DFT results

## HfWO4 in Pc, -0.5% biaxial strain in the (001) plane
PBE results
lattice parameter along the a axis: 5.036 Å
b-axis length: 5.044 Å
c: 5.356 Å
density: 10.64 g/cc
average nearest-neighbor distance ⟨d_NN⟩: 2.055 Å
min. W–1NN distance: 1.998 Å

## GaPO4 in C2221, -0.8% uniaxial strain along [010]
PBEsol results
lattice parameter along the a axis: 7.022 Å
b-axis length: 6.973 Å
c: 6.960 Å
density: 3.210 g/cc
average nearest-neighbor distance ⟨d_NN⟩: 1.589 Å
min. P–1NN distance: 1.542 Å
measured: GaPO4 (C2221): a = 6.967, b = 6.967, c = 6.866 Å (diffraction, on the paper's own axes); unstrained GaPO4 (orthorhombic (pseudotetragonal), C2221): density = 3.26 g/cm³ (metastable modification, X-ray density)

## orthorhombic BiNiO3 in Pnma
LDA results
lattice parameter along the a axis: 5.427 Å
b-axis length: 7.452 Å
c: 5.284 Å
density: 9.812 g/cc
average nearest-neighbor distance ⟨d_NN⟩: 2.002 Å
min. Bi–1NN distance: 2.306 Å

## SnGe11 in P3m1
PBEsol results
lattice parameter along the a axis: 4.050 Å
c: 20.07 Å
density: 5.344 g/cc
average nearest-neighbor distance ⟨d_NN⟩: 2.477 Å

## tetragonal Ca2F8GeSn in P4mm, #99, at 3 GPa
r²SCAN+rVV10 results
lattice parameter along the a axis: 4.075 Å
c: 9.323 Å
density: 4.542 g/cc
average nearest-neighbor distance ⟨d_NN⟩: 2.141 Å
min. Sn–1NN distance: 2.104 Å
longest Sn–X distance (X = first-shell neighbor): 2.187 Å

## tetragonal Ag6InZn in P4/mmm, #123
PBE results
lattice parameter along the a axis: 4.174 Å
c: 8.281 Å
density: 9.523 g/cc
average nearest-neighbor distance ⟨d_NN⟩: 2.896 Å

## rhombohedral Cr3Li2O8Te in R-3m, #166
PBEsol results
lattice parameter along the a axis: 5.872 Å
c: 15.16 Å
density: 4.683 g/cc
average nearest-neighbor distance ⟨d_NN⟩: 1.991 Å

## monoclinic AsGdO3 in P2_1/c, #14
PBE+U results
lattice parameter along the a axis: 4.540 Å
b-axis length: 11.46 Å
c: 6.649 Å
lattice angle β of the conventional cell: 121.1 deg

## tetragonal O3Sn2Zn in P4/nmm, #129
r²SCAN+D3(BJ) results
lattice parameter along the a axis: 3.870 Å
c: 13.44 Å
density: 5.786 g/cc
average nearest-neighbor distance ⟨d_NN⟩: 2.153 Å
min. Zn–1NN distance: 1.981 Å
longest Zn–X distance (X = first-shell neighbor): 1.981 Å

## monoclinic HfO6SnSr2 in C2/m, #12
PBE results
lattice parameter along the a axis: 10.02 Å
b-axis length: 5.802 Å
c: 5.819 Å
density: 6.853 g/cc
average nearest-neighbor distance ⟨d_NN⟩: 2.170 Å
lattice angle β of the conventional cell: 125.5 deg

## orthorhombic NbO6Pb2Sb in Amm2, #38, +2% biaxial strain in the (010) plane
PBE results
lattice parameter along the a axis: 8.159 Å
b-axis length: 6.172 Å
c: 7.906 Å
density: 6.048 g/cc
average nearest-neighbor distance ⟨d_NN⟩: 2.001 Å
min. O–1NN distance: 1.826 Å

## Sr3O2S in P-3m1
PBEsol results
lattice parameter along the a axis: 3.810 Å
c: 9.454 Å
density: 4.567 g/cc
average nearest-neighbor distance ⟨d_NN⟩: 2.668 Å

## rhombohedral Ga2InO6Sc in R3, #146
PBEsol results
lattice parameter along the a axis: 5.221 Å
c: 13.79 Å
density: 6.051 g/cc
average nearest-neighbor distance ⟨d_NN⟩: 1.970 Å

## trigonal SSeTe2W2 in P3m1, #156, at 0.5 GPa
r²SCAN+rVV10 results
lattice parameter along the a axis: 3.379 Å
c: 13.36 Å
density: 9.225 g/cc
average nearest-neighbor distance ⟨d_NN⟩: 2.564 Å
min. W–1NN distance: 2.439 Å
longest W–X distance (X = first-shell neighbor): 2.716 Å

## α-MoO3 in Pnma, #62
rev-vdW-DF2 results
lattice parameter along the a axis: 14.14 Å
b-axis length: 3.703 Å
c: 3.903 Å
density: 4.680 g/cc
average nearest-neighbor distance ⟨d_NN⟩: 1.770 Å
shortest interatomic distance involving Mo: 1.684 Å
measured: a = 13.855, b = 3.696, c = 3.963 Å (diffraction, on the paper's own axes), density = 4.692 g/cm³ (orthorhombic)

## rhombohedral GaSbSe2Te in R3m, #160
PBE+D3(BJ) results
lattice parameter along the a axis: 4.001 Å
c: 27.72 Å
density: 6.184 g/cc
average nearest-neighbor distance ⟨d_NN⟩: 2.764 Å